Crystal  Symmetry  System  Theory  Remark  Highest-frequency Γ mode without LO–TO splitting [1/cm]  observed
TeO2  C2  +3% biaxial strain in the (100) plane, other dimensions held  DFT (PBEsol)  doubtful: it relaxed to a cell whose proportions differ from the given one's by over 8%; without LO-TO splitting  714  unstrained TeO2 (alpha-TeO2 tetragonal, P41212): highest zone-centre phonon = 784 cm⁻¹ (single crystal, polarized Raman)
rhombohedral ordered Cd0.4Hg0.6Te  R3m, #160  -  r2SCAN meta-GGA  without LO-TO splitting  151  -
BaMgB2O5  C2  -0.5% biaxial strain in the (100) plane  HSE12s  without LO-TO splitting  1429  -
NH4At  Imm2  -2% biaxial strain in the (001) plane  DFT (PBEsol)  without LO-TO splitting  3241  -